DFT-r2SCAN run on YCu3P2 [P-3m1] finished: volume = 14.9 Å³/atom
DFT-PBEsol run on Sr4S3Se [Pm-3m] finished: volume = 27.4 Å³/atom
PET-MAD-S 1.6 (machine-learned potential) run on K2Li2O4Th [C2/m, monoclinic] finished: volume = 16.1 Å³/atom
MACE-MPA-0 (machine-learned potential) run on Mo3Ti [Fm-3m, cubic] finished: volume = 15.8 Å³/atom
PET-OMat-S (machine-learned potential) run on Al3V4 [I4/mmm, tetragonal] finished: volume = 14.5 Å³/atom
DFT-PBEsol run on HfSi6VW [Fmm2, orthorhombic] finished: volume = 13.9 Å³/atom
DFT-r2SCAN run on AsGaTa [P4/nmm, tetragonal] finished: volume = 16.9 Å³/atom
DFT-PBEsol run on barium fluorozirconate (BaZrF6) [Cmme, orthorhombic], (001) in-plane biaxial strain of +3% finished: volume = 15.2 Å³/atom; vs experimental value: unstrained BaZrF6 (Cmme): volume 15.02 Å³/atom (293 K, diffraction)